Computed values

C2H6Hg (space group P2_1/c), under +1.12% shear between [001] and [010] / r2SCAN+D3(BJ) (remark: doubtful) / hole mass (harmonic mean over directions) 1.597 m_e
Ir3Ni3Cd2 (space group Pmmm) / DFT-r2SCAN / density of states within about 0.2 eV of the Fermi level 1.093 states/eV per atom / spin polarisation near the Fermi level -20.64 % / shear modulus (Hill average) 63.25 GPa / Young's modulus (Hill average) 170.9 GPa / largest spin moment on one atom 0.636 μB / Poisson's ratio (Hill average) 0.351
Y2CuAl (space group P4/mmm) / DFT-PBEsol / elastic constant C13 57.37 GPa / elastic constant C33 107.3 GPa / elastic constant C44 50.08 GPa / Poisson's ratio (Hill average) 0.269 / longitudinal speed of sound in a polycrystal 4.879 km/s / transverse speed of sound in a polycrystal 2.742 km/s
Fe2Pd2Ni3 (space group C2/m), (001) in-plane biaxial strain of -0.8% / DFT-PBEsol / volume 12 Å³ per atom
beta-PbO (space group Pbcm) / DD-RSH-CAM / calculated band gap 3.3 eV [observed: band gap 2.7 eV (β-PbO massicot, orthorhombic)]
GdH3 (space group P6_3/mmc), (0001) in-plane biaxial strain of -2% / mBEEF / net magnetic moment 1.8 μB per atom
Ca2Cu2ZnO2S2 (space group I4/mmm), (100) in-plane biaxial strain of -1.5% / MS1 / calculated band gap 0.9 eV
PtSe (space group R-3m) / optB88-vdW / volume 21 Å³ per atom
HfTaMo2Ge2 (space group P4mm) / DFT-HSE06 / density of states within about 0.2 eV of the Fermi level 0.537 states/eV per atom
orthorhombic Ag3Sn / r2SCAN-L / formation energy 0.0 eV per atom [observed: formation enthalpy -18.76 kJ/mol (298.15 K, solid-state EMF at 327-427 K)]
ZnN (space group F-43m) / DFT-HSE06 / density of states within about 0.2 eV of the Fermi level 0.622 states/eV per atom / mean Fermi velocity 6.256 10⁵ m/s
NbTa2W8 (space group C2/m) / DFT-PBEsol / elastic Debye temperature 351.4 K
TaPdTe4 (space group Cm), -1% biaxial strain in the (100) plane / r2SCAN+rVV10 / volume 26 Å³ per atom
CuSbAs2 (space group I-42d), +3% biaxial strain in the (001) plane / SevenNet-0 (machine-learned potential) / volume 25 Å³ per atom
SnPb2O4 (space group Pmc2_1) / MACE-MPA-0 (machine-learned potential) / formation energy -1.3 eV per atom
Pb5CdSeTe5 (space group P3m1), (0001) in-plane biaxial strain of -2.4% / GLLB-SC / hole mass (harmonic mean over directions) 0.204 m_e
SiBi4Se7 (space group P-3m1), (0001) in-plane biaxial strain of -4.5%, no out-of-plane cell relaxation / r2SCAN+rVV10 / mean distance to the nearest neighbour 2.791 Å / shortest distance from Si to its first shell of neighbours 2.692 Å / longest distance from Si to its first shell of neighbours 2.692 Å
Al2Ru (space group P4/mmm) / DFT-HSE06 (remark: doubtful: it includes the strain energy of another functional's geometry) / formation energy -0.7 eV per atom
Ba2ScAuO6 (space group Fm-3m) / DFT-r2SCAN (remark: doubtful) / hole mass (harmonic mean over directions) 3.021 m_e
SrPtZnAs2 (space group I-4m2) / PET-MAD-S 1.6 (machine-learned potential) / formation energy -0.7 eV per atom
V4CdO10 (space group C2/m) / PBE+U / largest spin moment on one atom 1.020 μB
TiNbMoAl2 (space group P-1) / DFT-PBEsol / density of states within about 0.2 eV of the Fermi level 0.770 states/eV per atom
CrMoCN (space group P3m1), (0001) in-plane biaxial strain of +2% / r2SCAN+rVV10 / calculated band gap 0.0 eV
Mn4Co3Ni (space group P4/mmm) / DFT (LDA) / elastic constant C13 174.3 GPa / elastic constant C33 309.4 GPa / elastic constant C44 137.7 GPa / largest spin moment on one atom 2.940 μB / magnetocrystalline anisotropy (positive for an easy axis) -0.001 meV/atom / magnetocrystalline anisotropy per volume (positive for an easy axis) -0.012 MJ/m³